First-principles data

With r²SCAN, we obtain for trigonal Tm2B31C4 (P-3m1, No. 164) an average volume per atom of 8.0 Å³/atom.
With r²SCAN, we obtain for rhombohedral LiBeAlO3 (R3m, No. 160) an average volume per atom of 7.6 Å³/atom.
With r²SCAN, we obtain for Ba2Mg3O5 (C2/m) an average volume per atom of 13.9 Å³/atom.
Calculations on trigonal AgGaSn2Bi4 (P3m1, No. 156) with r²SCAN+rVV10 yield an average volume per atom of 30.8 Å³/atom.
Calculations on orthorhombic CsPbBi (P212121, No. 19) with r²SCAN yield an average volume per atom of 48.3 Å³/atom.
With r²SCAN, we obtain for Ca2SiO4 (P-42m) an average volume per atom of 15.9 Å³/atom. When Ca2SiO4 (P21/c) is measured, the volume is 12.38 Å³/atom (diffraction).
Calculations on cubic CoS2 (Pa-3, No. 205) with r²SCAN yield an average volume per atom of 14.1 Å³/atom. In experiments on CoS2 (Pa-3), the volume is 14.16 Å³/atom (295 K, diffraction).
Calculations on PtSnO4(CO2) (P21) with r²SCAN+rVV10 yield an average volume per atom of 12.2 Å³/atom.
With r²SCAN, we obtain for triclinic Ni3BeSi4 (P-1, No. 2) an average volume per atom of 11.9 Å³/atom.
Calculations on Cu3Sn2O5 (P1) with r²SCAN+rVV10 yield an average volume per atom of 11.9 Å³/atom.
With r²SCAN, we obtain for NiBeB (Pnma) an average volume per atom of 7.7 Å³/atom.
With r²SCAN, we obtain for tetragonal FeCoAu2 (I4/mmm, No. 139) an average volume per atom of 14.8 Å³/atom.